[PBEsol] MoTiTe4 (space group P4/mmm), +0.75% biaxial strain in the (001) plane: net moment = 0.40 μB per atom
[r2SCAN] MgTiO3 (magnesium titanate) (space group P4mm), at 2.5 gigapascals: volume = 12.0 Å³ per atom [measured: MgTiO3 (R-3) at ambient pressure: volume = 10.26 Å³/atom (diffraction)]